| formula | symmetry | case | functional | result | observed |
|---|---|---|---|---|---|
| MgZn | - | (100) slab, ~8 Å thick ({11-20} of the parent hexagonal lattice) | PBE | unit cell dimension a 4.845 angstrom; b-axis length 4.950 angstrom; average nearest-neighbor distance ⟨d_NN⟩ 2.758 angstrom; thickness excluding van der Waals radii 6.251 angstrom | - |
| In2TeSe | Cm | - | r²SCAN+D3(BJ) | unit cell dimension a 17.65 angstrom; b-axis length 4.178 angstrom; c lattice constant 13.03 angstrom; mass density 5.494 g/cc; average nearest-neighbor distance ⟨d_NN⟩ 2.710 angstrom; conventional unit cell angle β 124.6 ° | - |
| α-WO₃ | P4/ncc, tetragonal | N_O (next to 1 W), dopant: N, 8.33% | r2SCAN | unit cell dimension a 5.272 angstrom; c lattice constant 7.927 angstrom; ⟨d_NN⟩ at the dopant site 1.807 angstrom; relative variation of the volume per atom 1.287 % | - |
| KZnF₃ fluoroperovskite | - | Cu_Zn, 1 out of 8 | PBE | unit cell dimension a 4.124 angstrom; average nearest-neighbor distance at the 6-coordinate dopant site 2.065 angstrom; relative variation of the volume per atom -0.265 % | - |
| TiNbS₄ | Cmmm, orthorhombic | Cl_S (next to 2 Nb and 1 Ti), 1 out of 16 | PBEsol | unit cell dimension a 8.263 angstrom; b-axis length 8.522 angstrom; c lattice constant 3.332 angstrom; average nearest-neighbor distance at the 3-coordinate dopant site 2.687 angstrom; relative variation of the volume per atom 0.907 % | - |
| Sr₂CuO₄ | I4/mmm, tetragonal | - | PBE | unit cell dimension a 3.908 angstrom; c lattice constant 12.38 angstrom; mass density 5.321 g/cc; average nearest-neighbor distance ⟨d_NN⟩ 2.108 angstrom; shortest interatomic distance 1.948 angstrom | a = 3.795, c = 12.507 Å (oxygen content 4-δ) |
| Si₂GeN₄ | P2₁/m, monoclinic | C_N (site 4 of 4), 1 out of 16 | PBE | unit cell dimension a 7.833 angstrom; b-axis length 3.002 angstrom; c lattice constant 7.854 angstrom; average nearest-neighbor distance at the 3-coordinate dopant site 1.823 angstrom; relative variation of the volume per atom 1.333 % | - |
| CsKF₂ | P4/mmm, tetragonal | - | PBE | unit cell dimension a 4.135 angstrom; c lattice constant 5.823 angstrom | - |
| InGa3AlAs5 | Cm | - | PBE | unit cell dimension a 21.46 angstrom; b-axis length 4.131 angstrom; c lattice constant 5.839 angstrom; mass density 4.838 g/cc; average nearest-neighbor distance ⟨d_NN⟩ 2.506 angstrom; conventional unit cell angle β 105.8 ° | - |
| In₅Sb₄Bi | Cm, monoclinic | Cd_In (site 1 of 5), 1 out of 15 | PBEsol | unit cell dimension a 8.039 angstrom; b-axis length 4.644 angstrom; c lattice constant 19.06 angstrom; average nearest-neighbor distance at the 4-coordinate dopant site 2.791 angstrom; relative variation of the volume per atom -0.600 % | - |
| CoNiSi4 | C2/m | - | PBE | unit cell dimension a 6.588 angstrom; b-axis length 3.803 angstrom; c lattice constant 12.66 angstrom | - |
| AlCo | P6̄m2, hexagonal | - | PBEsol | unit cell dimension a 2.704 angstrom; c lattice constant 3.755 angstrom; mass density 5.999 g/cc; average nearest-neighbor distance ⟨d_NN⟩ 2.442 angstrom; shortest interatomic distance 2.442 angstrom | AlCo (B2, Pm-3m): density = 6.14 g/cm³ (from lattice parameters) |
| HfZrO₄ | P4̄m2, tetragonal | N_O (next to 2 Hf), -1% equibiaxial strain parallel to (001), N doping level 12.5% | PBEsol | unit cell dimension a 3.533 angstrom; c lattice constant 5.209 angstrom; average nearest-neighbor distance at the 2-coordinate dopant site 2.136 angstrom; relative variation of the volume per atom 0.416 % | - |
| HfZrCl₈ | P1̄, triclinic | - | PBE+D3(BJ) | unit cell dimension a 6.318 angstrom; b-axis length 7.396 angstrom; c lattice constant 11.97 angstrom; mass density 3.352 g/cc; average nearest-neighbor distance ⟨d_NN⟩ 2.386 angstrom; Zr–neighbour distance averaged over the 6 closest atoms 2.502 angstrom | - |
| Sn₄Si₄C₅Ge₃ | Pm, monoclinic | N_C (next to 2 Si and 2 Sn), 1 out of 10 | r2SCAN | unit cell dimension a 6.332 angstrom; b-axis length 3.501 angstrom; c lattice constant 12.28 angstrom; average nearest-neighbor distance at the 4-coordinate dopant site 2.177 angstrom; relative variation of the volume per atom 0.234 % | - |
| HfTiSi4 | Amm2 | Ga substituting for Si (site 3 of 4), 12.5% Ga | PBE | unit cell dimension a 3.634 angstrom; b-axis length 3.644 angstrom; c lattice constant 14.08 angstrom; average nearest-neighbor distance at the 8-coordinate dopant site 2.683 angstrom; relative variation of the volume per atom 1.060 % | - |
| NbWS₄ | R3m, rhombohedral | Ta_Nb, 1 out of 4 | PBE+D3(BJ) | unit cell dimension a 3.228 angstrom; c lattice constant 35.48 angstrom; average nearest-neighbor distance at the 6-coordinate dopant site 2.446 angstrom; relative variation of the volume per atom 0.157 % | - |
| LaAlO₃ | I4/mcm, tetragonal | - | PBE | unit cell dimension a 5.387 angstrom; c lattice constant 7.672 angstrom; mass density 6.381 g/cc; average nearest-neighbor distance ⟨d_NN⟩ 2.042 angstrom; shortest interatomic distance 1.918 angstrom | LaAlO3 (perovskite, R-3c): density = 6.532 g/cm³ (from unit-cell volume) |
| InAlGa₂O₆ | R3, rhombohedral | Cd_In, 1 out of 4 | PBE | unit cell dimension a 5.135 angstrom; c lattice constant 13.83 angstrom; average nearest-neighbor distance at the 6-coordinate dopant site 2.271 angstrom; relative variation of the volume per atom 0.475 % | - |
| AuInO₂ | R3̄m, rhombohedral | - | r2SCAN | unit cell dimension a 3.325 angstrom; c lattice constant 18.58 angstrom | - |
| Ag₃Sb | Pmmn, orthorhombic | - | PBEsol | unit cell dimension a 4.813 angstrom; b-axis length 5.902 angstrom; c lattice constant 5.246 angstrom; mass density 9.926 g/cc; average nearest-neighbor distance ⟨d_NN⟩ 2.917 angstrom; shortest interatomic distance 2.903 angstrom | a = 4.85, b = 5.99, c = 5.24 Å (diffraction, on the paper's own axes); Ag3Sb (dyscrasite, Pmm2): density = 9.74 g/cm³ |
| ZrTi2 | P-6m2 | Mo substituting for Zr, 1 in 12 | r2SCAN | unit cell dimension a 4.715 angstrom; c lattice constant 2.923 angstrom; average nearest-neighbor distance at the 11-coordinate dopant site 2.912 angstrom; relative variation of the volume per atom -1.012 % | - |
| Zr₃Nb₂Ga₃ | P6₃/mcm, hexagonal | Zn_Ga, 1 out of 12 | PBEsol | unit cell dimension a 7.941 angstrom; c lattice constant 5.361 angstrom; average nearest-neighbor distance at the 11-coordinate dopant site 2.865 angstrom; relative variation of the volume per atom -0.234 % | - |
| NaAgCl₂ | P4/mmm, tetragonal | Se_Cl (next to 4 Ag and 2 Na), 1 out of 16 | PBEsol | unit cell dimension a 3.908 angstrom; c lattice constant 5.529 angstrom; average nearest-neighbor distance at the 6-coordinate dopant site 2.673 angstrom; relative variation of the volume per atom 1.633 % | - |
| Na₁₄Mn₂O₉ | P3̄, trigonal | - | PBEsol | unit cell dimension a 6.644 angstrom; c lattice constant 9.289 angstrom | a = 6.669, c = 9.353 Å (diffraction) |
| MgP₂SnS₆ | C2, monoclinic | - | r²SCAN+rVV10 | unit cell dimension a 6.320 angstrom; b-axis length 10.98 angstrom; c lattice constant 6.857 angstrom; mass density 2.904 g/cc; average nearest-neighbor distance ⟨d_NN⟩ 2.177 angstrom; conventional unit cell angle β 107.2 ° | - |
| Y₃ScCu₄ | Im3̄m, cubic | - | PBE | unit cell dimension a 6.860 angstrom | - |
| LiInTe₂ | P3m1, trigonal | - | PBE | unit cell dimension a 4.572 angstrom; c lattice constant 7.472 angstrom; mass density 4.629 g/cc; average nearest-neighbor distance ⟨d_NN⟩ 2.754 angstrom; shortest interatomic distance 2.685 angstrom | LiInTe2 (tetragonal, I-42d): density = 4.87 g/cm³ |
| InF₃ | R3̄c, rhombohedral | Pb_In, 1 out of 8 | r2SCAN | unit cell dimension a 5.255 angstrom; c lattice constant 14.91 angstrom; average nearest-neighbor distance at the 6-coordinate dopant site 2.231 angstrom; relative variation of the volume per atom 1.411 % | - |
| Ba2CuO2Te | P4/mmm | Fe substituting for Cu, 1 in 4 | PBE | unit cell dimension a 4.178 angstrom; c lattice constant 7.941 angstrom; average nearest-neighbor distance at the 4-coordinate dopant site 1.891 angstrom; relative variation of the volume per atom 0.600 % | - |
| alpha-Ge₃N₄ | - | O_N (site 1 of 4), 1 out of 16 | PBEsol | unit cell dimension a 8.282 angstrom; c lattice constant 5.996 angstrom; average nearest-neighbor distance at the 3-coordinate dopant site 1.930 angstrom; relative variation of the volume per atom 1.898 % | - |
| MgZnSe2 | P63mc | Sb substituting for Mg, 12.5% Sb | PBEsol | unit cell dimension a 4.084 angstrom; c lattice constant 13.71 angstrom; average nearest-neighbor distance at the 4-coordinate dopant site 2.801 angstrom; relative variation of the volume per atom 2.089 % | - |